DFT results

| Crystal | Symmetry | System | Theory | Remark | Result | experimental value |
|---|---|---|---|---|---|---|
| TiSiC2 | P63mc | - | DFT-r2SCAN | doubtful | harmonic average of the effective mass of holes over crystal directions 1.553 mₑ | - |
| Ag2CuSn | P21/m | [001] axis strained by +1%, remaining dimensions unchanged | DFT-PBE | - | calculated VBM–CBM gap 0.0 eV | - |
| Cu2GaAl2 | P3m1 | under 2 GPa | LAK | - | calculated VBM–CBM gap 0.0 eV | - |
| hexagonal Y2O3 | P-3m1 | - | PET-OMat-S (machine-learned potential) | - | Hill shear modulus 40.54 GPa; Young's modulus E in the Hill approximation 111.0 GPa; c11 242.3 GPa; c12 138.9 GPa; c13 98.13 GPa; c33 163.3 GPa | Y2O3 (Ia-3): Young's modulus = 176 GPa (polycrystal, compiled measured moduli); Y2O3 (cubic, Ia-3): shear modulus = 65.5 GPa (polycrystal, 298 K, resonance) |
| niccolite (NiAs) | - | initialized in the P63/mmc phase | PET-OMat-S (machine-learned potential) | - | volume 14 Å³/atom | volume = 14.07 Å³/atom (diffraction) |
| ZrSnS2Se2 | - | sheet, uniaxial strain of -1% parallel to the shortest primitive vector | HSE03 | doubtful | E_vac − E_VBM 6.3 eV | - |
| ZnSiO3 | R3m | - | MACE-MPA-0+D3(BJ) (machine-learned potential) | - | E_f -1.8 eV atom⁻¹ | ZnSiO3 (phase not stated): formation enthalpy = -294.6 kcal/mol (298 K) |
| Ti3VC2N2 | R-3m | +0.8% uniaxial strain along [0001] | PET-OMAD-S (machine-learned potential) | - | volume 9 Å³/atom | - |
| AgGaOSe | R3m | - | DFT-PBEsol | - | a 3.320 Å; c lattice constant 19.24 Å; mass density 7.396 g/cm3; mean distance to the closest neighbouring atom 2.369 Å | - |
| MgCd2ZnTe4 | Cm | (001)-plane biaxial strain: -2% | PBE0@PBE | - | calculated Eg (direct) 2.455 eV | - |
| Mg2Ge2N3Cl3 | R3 | - | DFT-PBEsol | - | volume 15 Å³/atom | - |
| V2TaTiC4 | P2/c | +1.5% biaxial strain in the (100) plane | DFT (LDA) | - | D(E) averaged from about 0.4 eV below to about 0.4 eV above EF 0.453 states/eV per atom | - |
| Hf2GaAl | Cmmm | +2% biaxial strain in the (010) plane, other dimensions held | PET-OMAD-S (machine-learned potential) | - | energy difference ΔE with respect to the unstrained lattice 11.71 meV atom⁻¹; mean in-plane normal stress in the tension-positive convention 4.818 GPa | - |
| Pt3Cd4 | C2/m | - | DFT-PBE | - | a 12.55 Å; lattice parameter b 4.473 Å; c lattice constant 5.558 Å; mass density 11.66 g/cm3; mean distance to the closest neighbouring atom 2.748 Å; conventional-cell β 109.1 degrees | - |
| YInF6 | P4/mmm | - | PET-MAD-S 1.6 (machine-learned potential) | - | volume 19 Å³/atom | - |
| Bi7As3 | Cm | (010)-plane biaxial strain: -3% | DFT-PBE | - | energy difference ΔE with respect to the unstrained lattice 11.86 meV atom⁻¹; mean in-plane normal stress in the tension-positive convention -1.831 GPa | - |